Simulation summary

## zinc silicate-V
PBEsol results
remark: without LO-TO splitting
top optical phonon: 890 cm-1

## HfTiNbSn (P4mm)
MACE-MPA-0 (machine-learned potential) results
remark: without LO-TO splitting
top optical phonon: 222 cm-1

## Cd2HgBe2S5 (R3m)
SevenNet-0+D3(BJ) (machine-learned potential) results
remark: without LO-TO splitting
top optical phonon: 565 cm-1

## Hg4Se3Te (R3m)
Stillinger-Weber (force field) results
remark: without LO-TO splitting
top optical phonon: 212 cm-1

## Ti2V2CN3 (Pm)
PET-MAD-S 1.6 (machine-learned potential) results
remark: without LO-TO splitting
top optical phonon: 687 cm-1

## Pt2AgZn (Pmmm)
PBEsol results
remark: without LO-TO splitting
top optical phonon: 202 cm-1

## GeSi3 (P-4m2), under 2 GPa
r2SCAN results
remark: without LO-TO splitting
top optical phonon: 507 cm-1
measured: Si0.75Ge0.25 (diamond-type random alloy, Fd-3m): highest zone-centre phonon = 502 cm⁻¹ (film, 300 K, Raman scattering)

## Mg3Ga2O6 (R3m)
PET-MAD-S 1.6 (machine-learned potential) results
remark: without LO-TO splitting
top optical phonon: 731 cm-1

## Cs3TaO2S2 (Imm2), under 0.5 GPa
PBEsol results
remark: without LO-TO splitting
top optical phonon: 833 cm-1

## NiAs-type scandium monotelluride, under uniaxial strain of +1% in the [1-100] direction
LDA results
remark: without LO-TO splitting
top optical phonon: 237 cm-1

## zinc orthotitanate (P-3m1)
rigid-ion Morse (force field) results
remark: without LO-TO splitting
top optical phonon: 842 cm-1
measured: Zn2TiO4 (alloy, Fd-3m): highest zone-centre phonon = 721 cm⁻¹ (295 K, polarized Raman)

## In4PAsSb2 (Amm2)
PET-MAD-S 1.6 (machine-learned potential) results
remark: without LO-TO splitting
top optical phonon: 277 cm-1

## Ag2InGaTe4 (I-4)
PET-OMat-S (machine-learned potential) results
remark: without LO-TO splitting
top optical phonon: 183 cm-1

## Sr2BiCl2 (I4/mmm)
PBEsol results
remark: without LO-TO splitting
top optical phonon: 252 cm-1

## MgHgO2 (Pmmn)
PBEsol results
remark: without LO-TO splitting
top optical phonon: 576 cm-1

## ZrCuIn (F-43m), lattice parameters set to ZrAuIn values
HSE06 results
remark: without LO-TO splitting
top optical phonon: 174 cm-1